Computed values

[DFT (LDA)] cesium calcium hydride (space group Pm-3m, cubic), (111) biaxial strain, ε = -1%: cell length a = 4.447 Å, density = 3.325 g cm⁻³, average distance from each atom to its closest neighbor = 2.404 Å, d_min(H–first shell) = 2.223 Å, longest H–neighbour distance in the first coordination sphere = 2.223 Å, lattice strain perpendicular to the (111) planes = 0.520 % [experimental value: unstrained CsCaH3 (Pm-3m): a = 4.617 Å (powder diffraction)]
[DFT (PBE)] Ga3 In1 O6 (space group Cm, monoclinic), external pressure of 7.5 GPa: cell length a = 12.47 Å, lattice constant b = 3.135 Å, c-axis length = 5.936 Å, density = 6.173 g cm⁻³, average distance from each atom to its closest neighbor = 1.887 Å, d_min(In–first shell) = 2.100 Å
[DFT (r2SCAN)] PbZnSSe (space group P4/mmm), at 4 GPa: cell length a = 3.917 Å, c-axis length = 5.691 Å, density = 7.296 g cm⁻³, average distance from each atom to its closest neighbor = 2.770 Å, d_min(Zn–first shell) = 2.770 Å, longest Zn–neighbour distance in the first coordination sphere = 2.845 Å
[DFT (PBEsol)] Ca2 Cl1 Sb1 (space group P3m1, trigonal): cell length a = 4.577 Å, c-axis length = 7.298 Å, density = 2.976 g cm⁻³, average distance from each atom to its closest neighbor = 2.869 Å
[DFT (PBE)] Co1 In8 Tm2 (space group P4/mmm, tetragonal): cell length a = 4.584 Å, c-axis length = 12.14 Å
[DFT (r2SCAN)] hcp iridium, external pressure of 5 GPa: cell length a = 2.724 Å, c-axis length = 4.412 Å, density = 22.52 g cm⁻³, average distance from each atom to its closest neighbor = 2.709 Å, d_min(Ir–first shell) = 2.709 Å, longest Ir–neighbour distance in the first coordination sphere = 2.724 Å [experimental value: Ir (Fm-3m) at ambient pressure: density = 22420 kg/m³ (at STP)]
[DFT (PBEsol)] hexagonal gallium nitride, (0001) biaxial strain, ε = +3%: cell length a = 3.277 Å, c-axis length = 5.110 Å, density = 5.851 g cm⁻³, average distance from each atom to its closest neighbor = 1.960 Å, d_min(Ga–first shell) = 1.960 Å, longest Ga–neighbour distance in the first coordination sphere = 1.983 Å [experimental value: unstrained GaN (hexagonal, P63mc): density = 6.07 g/cm³; unstrained GaN (wurtzite, P63mc): a = 3.189, c = 5.186 Å (298 K)]
[DFT (PBEsol)] C54-titanium disilicide: cell length a = 4.762 Å, lattice constant b = 8.182 Å, c-axis length = 8.496 Å, density = 4.175 g cm⁻³, average distance from each atom to its closest neighbor = 2.523 Å, d_min(Si–first shell) = 2.516 Å [experimental value: a = 4.8, b = 8.268, c = 8.552 Å (diffraction, on the paper's own axes), density = 4150 kg/m³ (orthorhombic)]